Al2Y3BN6 in P3m1
functional: PBEsol
calculated energy gap: 1.63 eV

full-Heusler MnCo2Si, shear strain of +2.25% between the [110] and [001] directions
functional: PBEsol
average nearest-neighbour interatomic distance: 2.380 Å
shortest center-to-vertex distance in the Si coordination polyhedron: 2.377 Å
longest center-to-vertex distance in the Si coordination polyhedron: 2.438 Å

B3P2As in I-4m2, -0.5% uniaxial strain along [100]
functional: r²SCAN+D3(BJ)
harmonic mean of the directional hole effective masses: 0.248 mₑ
strain energy E_s: 0.441 meV atom⁻¹
stress along the uniaxial loading direction (positive for tension): -1.931 GPa

cesium scandium hafnium oxide CsScHf2O6 in P4/mmm
functional: PBE
ΔE_f: -2.90 eV/atom

hexagonal GaInO3, +1.5% uniaxial strain parallel to [0001]
functional: PBEsol
mean lateral strain ε_lat: -0.439 %

zinc manganese telluride ZnMnTe2 in Cm
functional: PBE+U
electron band mass: 0.13 mₑ

PdCuIr4 intermetallic in P4/mmm
functional: PBE
D_calc: 15.24 g cm⁻³
average nearest-neighbour interatomic distance: 2.590 Å
a: 3.609 Å
cell length c: 7.852 Å
average distance from the Ir site to its 10 nearest neighbors: 2.809 Å

ordered AlP0.75As0.25 in Cm
functional: PBE
ΔE_f: -0.59 eV/atom

WPt in P4/mmm, -3% uniaxial strain along [110]
functional: PBE
wavenumber of the lowest-lying optical phonon at the Brillouin zone centre (negative if imaginary): 91.99 cm-1

AgCuI2 in P3m1
functional: r2SCAN
ΔE_f: -0.35 eV/atom

tetragonal GeO2, +1.6% uniaxial strain parallel to [100]
functional: PBE
wavenumber of the lowest-lying optical phonon at the Brillouin zone centre (negative if imaginary): 155.3 cm-1

fcc Pd
functional: PBE
bulk modulus B_0: 172 GPa
experimental value: bulk modulus 193.1 GPa (fcc, 298 K, derived from single-crystal elastic constants)

body-centered tetragonal In
functional: PBE
DOS within ~0.4 eV of E_F: 0.484 states/eV per atom
highest Γ-point phonon frequency of the simulation cell: 90.08 cm-1

rutile HfO2 in P4_2/mnm, starting from the Imma phase
functional: HSE06@PBE
calculated energy gap: 5.82 eV
experimental value: HfO2 (phase not stated): band gap 5.5 eV

ZnGeN2 in P3m1, cell parameters taken from ZnSiN2
functional: LDA
wavenumber of the lowest-lying optical phonon at the Brillouin zone centre (negative if imaginary): 105.5 cm-1

AuIn2 intermetallic in Fm-3m, biaxially strained by +1% in the (001) plane
functional: PBEsol
D_calc: 10.12 g cm⁻³
average nearest-neighbour interatomic distance: 2.833 Å
shortest center-to-vertex distance in the Au coordination polyhedron: 2.833 Å
longest center-to-vertex distance in the Au coordination polyhedron: 2.833 Å
lattice strain Δd/d_0 of the (001) planes: -1.032 %
experimental value: unstrained AuIn2 (Fm-3m): density 10.3 g/cm³

SbP4TaO10 in Pc, -1.5% (010) biaxial strain, out-of-plane dimension fixed
functional: PBE
harmonic mean of the directional hole effective masses: 1.627 mₑ
strain energy E_s: 1.970 meV atom⁻¹
mean in-plane stress σ_∥ (positive = tensile): -1.426 GPa

Ba2LaSbO6 in R-3, +1.5% shear strain between [1-100] and [11-20]
functional: r2SCAN
remark: doubtful
electron band mass: 0.64 mₑ

Ga5P2As3 in I-4m2, -0.5% uniaxial strain along [100]
functional: vdW-DF-C09
harmonic mean of the directional hole effective masses: 0.103 mₑ

fluorite-type MgF2 in Fm-3m
functional: PBE
electron band mass: 0.49 mₑ

SrLa intermetallic in Pm-3m
functional: LDA
ΔE_f: 0.25 eV/atom

ordered TiVSi1.5Ge0.5 in Pm, +2% uniaxial strain parallel to [010]
functional: PBE
calculated energy gap: 0.00 eV

Fe9CoPd2 intermetallic in P4/mmm
functional: MACE-MPA-0 (machine-learned potential)
volume: 12.6 Å³ per atom

titanium sulfide TiS2, 2D slab
functional: HSEsol
calculated minimum direct energy gap: 1.087 eV

Sc2Ge2Te5 in P-3m1
functional: HSE06
calculated energy gap: 1.12 eV

ordered SnSe0.25Te0.75 in R-3m
functional: PBE
volume: 31.5 Å³ per atom

WSO6 in P4mm
functional: GW (G0W0 from PBE)
calculated minimum direct energy gap: 2.605 eV

gallium phosphide GaP in P6_3mc, external pressure of 10 GPa
functional: r²SCAN+D4
volume: 18.3 Å³ per atom
experimental value: GaP (F-43m) at ambient pressure: volume 20.24 Å³/atom (diffraction)

Li4Er4Co7Ni3 intermetallic in R-3m
functional: PBE
ΔE_f: -0.12 eV/atom

titanium niobium aluminum carbide Ti3NbAl2C2 in P-3m1, P-3m1 chemical order, 0% hetero-pairs
functional: LDA
D_calc: 4.837 g cm⁻³
average nearest-neighbour interatomic distance: 2.281 Å
a: 3.029 Å
cell length c: 27.17 Å

zirconium tantalum tungsten silicide ZrTaWSi6 in P2
functional: PBEsol
DOS within ~0.2 eV of E_F: 0.306 states/eV per atom

Al2Ga4P3Sb3 in Pm
functional: PBEsol
bulk modulus B_0: 64 GPa